Calculations on triclinic Ta52GaSe27 (P1) with r2SCAN+D4 yield a bulk modulus of 60 GPa.

With r2SCAN, we obtain for monoclinic Zn7Pd4La3 (C2/m) a cell volume per atom of 19.1 Å^3/atom.

With HSE06, with r2SCAN's spin-orbit correction, we obtain for trigonal GaTe (P-3m1) (wavelength: 850, thickness: 1000, diameter: 30, bias: 2, gap: HSE06, bands: semilocal) a calculated energy gap of the photodiode's absorbing layer of 1.19 eV.

Calculations on the orthorhombic CuSe(1 1 0) surface with r2SCAN yield a WF of 5.21 eV.

Calculations on monoclinic CuO2 (P21/c) with r2SCAN+U+rVV10 yield an enthalpy of formation of -0.41 eV atom⁻¹.

With r2SCAN, we obtain for trigonal Mo6WTi30N39 (P3) a cell volume per atom of 9.7 Å^3/atom.

Calculations on RhPt5Cu2Al2 (Amm2) with r2SCAN yield a mass per unit volume of 15.04 g/cm3, a formation energy ΔEcp relative to the most competing phases of 35 meV atom⁻¹, an E_coh of 5.47 eV atom⁻¹ and an electronic DOS g(EF) of 0.39 per eV per atom.

With HSE06, we obtain for Pb5Zr2Ti3O15 (Pmm2) a magnetic moment per atom of 0.00 μ_B/atom.

With r2SCAN, we obtain for tetragonal Be2Pd3Li2 (I4/mmm) a magnetic moment per atom of 0.00 μ_B/atom.

Calculations on Ba4TcO6 (R-3c) with r2SCAN yield a site magnetic moment (max.) of 1.69 Bohr magnetons, a magnetisation μ0M of 0.00 T and a lowest energy among non-FM spin configurations, referenced to FM of -7 meV per magnetic atom.

Calculations on the tetragonal PbBe8Ge7P16(2 0 1) surface (P-4) with r2SCAN (remark: may be polar) yield a surface energy σ of 1.18 J/m^2.

Calculations on cubic Al2Y (Fd-3m) with r2SCAN yield a signed spin polarisation of the current (majority +, minority −) of 0.00 %, a smallest principal plasma frequency of 3.70 eV, an intraband plasma frequency maximised over crystal directions of 3.70 eV, a ρλ figure of merit of 17.5 10⁻¹⁶ Ω m², a resistivity × electron MFP, best axis of 17.5 10⁻¹⁶ Ω m² and a ρ × λ (worst-case axis) of 17.5 10⁻¹⁶ Ω m².

Experimentally, Fe2O3 (R-3c) has a shear modulus of 91 GPa (hematite, 298 K, isotropic average) and a Young's modulus of 228 GPa (298 K). Calculations on alpha-Fe2O3 with r2SCAN yield a modulus of rigidity of 87 GPa and a Young's modulus of elasticity of 230 GPa.

With r2SCAN, we obtain for hexagonal Sn3ZnO7 (P63) a bulk modulus of 175 GPa.

Calculations on Cd2GeTe4 (I-4) with r2SCAN+rVV10 yield a mass per unit volume of 5.84 g/cm3, a formation energy ΔEcp relative to the most competing phases of 5 meV atom⁻¹ and an E_coh of 2.70 eV atom⁻¹.

Calculations on monoclinic BiAsO3 (P21/c) with r2SCAN yield a cell volume per atom of 17.2 Å^3/atom.

With r2SCAN+U, we obtain for a native oxygen interstitial in tetragonal Fe8Sr11BaO24 (P4mm) an effective volume of one added oxygen atom of 0.1 Å3, a change in total magnetic moment of the cell on adding one O atom of 0.99 Bohr magnetons and an unsigned volume change induced by one extra oxygen atom of 0.1 Å3.

With r2SCAN+rVV10, we obtain for monoclinic Al2Ga2GeSb2Te (C2) a cell volume per atom of 27.6 Å^3/atom.

Calculations on orthorhombic Zr4YN6 (Cmcm) with r2SCAN yield a bulk modulus of 217 GPa.

With RPBE against the same mixture relaxed again, we obtain for trigonal Ga2Rh3Li (P-3m1) (compare: mixture) a RPBE energy relative to the mixture of competing phases of -21 meV atom⁻¹.

With r2SCAN, we obtain for the (230) surface of Cu2CdSiSe4 (Pmn21) (remark: perhaps lowered by a distortion) a surface energy σ of 0.30 J/m^2.

With r2SCAN, we obtain for cubic CrNb15C16 (Im-3m) a bulk modulus of 305 GPa.

Calculations on Sm2Ni2Si2I (I4/mmm) with r2SCAN yield an enthalpy of formation of -0.88 eV atom⁻¹.

With r2SCAN+rVV10, we obtain for the (012) surface of Tl2CuVSe4 (Fddd) a surface energy σ of 0.27 J/m^2.

With r2SCAN+rVV10, we obtain for hexagonal Ac3KTe4 (P63/mmc) a modulus of rigidity of 16 GPa and a Young's modulus of elasticity of 42 GPa.

With r2SCAN, we obtain for monoclinic IrReSi2 (P21) a mass per unit volume of 13.18 g/cm3, a formation energy ΔEcp relative to the most competing phases of 105 meV atom⁻¹, an E_coh of 6.43 eV atom⁻¹ and an electronic DOS g(EF) of 0.09 per eV per atom.

With r2SCAN+rVV10, we obtain for cubic IrPS (P213) an enthalpy of formation of -0.89 eV atom⁻¹.

With r2SCAN+rVV10, we obtain for the rhombohedral NbKSe2(11-20) surface (R3m) an ionization potential of 2.89 eV.

Calculations on Ga4Se3S (P3m1) with HSE06 yield a calculated minimum direct band gap of 2.39 eV, a calculated Eg^SOC of 2.35 eV, a mass per unit volume of 4.24 g/cm3 and a formation energy ΔEcp relative to the most competing phases of 9 meV atom⁻¹.

Calculations on tetragonal NbCeO4 (I41/amd) with r2SCAN yield a modulus of rigidity of 38 GPa and a Young's modulus of elasticity of 102 GPa.

Calculations on the hexagonal WTaC2(10-12) surface (P63/mmc) with r2SCAN yield a WF of 4.17 eV.

With r2SCAN, we obtain for Mg2RhCu3 (R-3m) a magnetic moment per atom of 0.00 μ_B/atom.